Simulation summary

Within r²SCAN, Ti₄V₇MoO₂₈ in R3, #146 is found to have a density of 2.86 g/cc, a formation energy with respect to competing phases of 15 meV atom⁻¹, a cohesive energy of the solid of 6.12 eV/atom and a density of states at the Fermi level of 0.19 per eV per atom.
In₂TeSe in P6̄m2, #187 was studied in r²SCAN, where its ε_elec from r2SCAN equals 7.71.
Within GW (G₀W₀@r2SCAN), HgZn₃S₄ in P4̄3m, #215 (start: r²SCAN) is found to have a calculated bandgap of 2.64 eV.
a Sn₄Sb₂P(101̄4) slab in R3̄m, #166 was studied in r2SCAN+rVV10, where its vacuum work function equals 4.31 eV.
InSn2Bi in I-42d was studied in GGA-PBEsol, where its incompressibility equals 37 GPa.
Within r²SCAN, CsC₂N₅ in C2/c, #15 is found to have a net spin moment of 0.00 Bohr magnetons per atom.
a MgPt₃(221) slab in Pm3̄m, #221 was studied in r²SCAN, where its vacuum work function equals 4.66 eV.
Na₂BaSi₄ in Ima2, #46 was studied in HSE, where its formation enthalpy equals -0.18 eV/atom.
Ho2SiI2 in R-3m was studied in HSE (remark: 4f levels left out), where its calculated bandgap equals 0.37 eV.
Within r²SCAN, Cu₂Si in Fm3̄m, #225 is found to have a formation enthalpy of 0.07 eV/atom.
Mg₂Pt₆B in P4/mmm, #123 was studied in revTPSS, where its density equals 15.52 g/cc and its density of states at the Fermi level equals 0.46 per eV per atom.
2H-WSe₂ in P6₃/mmc, #194 (scheme: MBD-FI, parts: layers) was studied in HSE06+MBD-FI (on r2SCAN+rVV10's structures), where its HSE06+MBD-FI exfoliation energy equals 21.5 meV/Å^2.
a TaNb₆Au(110) slab in Pm3̄, #200 was studied in r²SCAN, where its specific surface energy equals 2.52 J/m².
Cu3AsSe4 in P-43m was studied in r²SCAN, where its formation enthalpy equals -0.18 eV/atom. As measured, Cu3AsSe4 (I-42m) has a formation enthalpy of -150 kJ/mol (at 298 K, by electromotive force measurements).
Within r2SCAN+U, CuV(PO₄)₂ in P2₁/m, #11 is found to have a mean atomic volume of 11.2 A^3/atom.
La₅Te₅S₂ in C2/m, #12 was studied in r2SCAN+rVV10, where its density equals 5.82 g/cc, its formation energy with respect to competing phases equals 41 meV atom⁻¹, its cohesive energy of the solid equals 5.35 eV/atom and its density of states at the Fermi level equals 0.18 per eV per atom.
Within RPBE, a Cu₂CdGeTe₃Se(010) slab in Cm, #8 (remark: on (010), next to Cu) is found to have a RPBE energy barrier for dissociative chemisorption of H₂(g) of 0.97 eV and a H₂ dissociation TS energy (RPBE) of 0.97 eV.
Within r²SCAN, TaMn₂Pt₉ in P4/mmm, #123 is found to have a density of 18.61 g/cc, a formation energy with respect to competing phases of 16 meV atom⁻¹, a cohesive energy of the solid of 6.08 eV/atom and a density of states at the Fermi level of 0.71 per eV per atom.
Within r²SCAN, the (216) surface of La2SnO5 in Pnma is found to have a specific surface energy of 0.91 J/m².
Within NEVPT2, MgHfO₃ in R3̄, #148 is found to have a Ni²⁺ ³A_2 → ³T_2 transition energy of 0.907 eV, a Ni²⁺ ³T_1(F) absorption band energy of 1.55 eV and a Ni(II) ³T1(P) d–d band energy of 3.18 eV.
Within r2SCAN+rVV10, the (101̄) facet of Bi₂O₂(SO₄) in C2/c, #15 (remark: about 0.9 eV more on a face of like energy) is found to have an EA (semi-local DFT) of 2.71 eV and an ionisation potential from a semi-local functional of 6.03 eV.
Within r²SCAN, a Zn interstitial (Znᵢ) in ZnRuO₄ in P2/c, #13 is found to have a change in cell volume induced by one extra zinc atom of 12.6 Å3 and a net cell magnetic moment change ΔM for one added Zn atom of 0.71 Bohr magnetons.
Within r²SCAN, Hf₂Mo₂C₃ in C2/m, #12 is found to have a density of 10.91 g/cc, a formation energy with respect to competing phases of 43 meV atom⁻¹, a cohesive energy of the solid of 7.32 eV/atom and a density of states at the Fermi level of 0.39 per eV per atom.
wurtsalt ZnZrN2 in P3m1 was studied in r2SCAN+rVV10, where its net spin moment equals 0.00 Bohr magnetons per atom.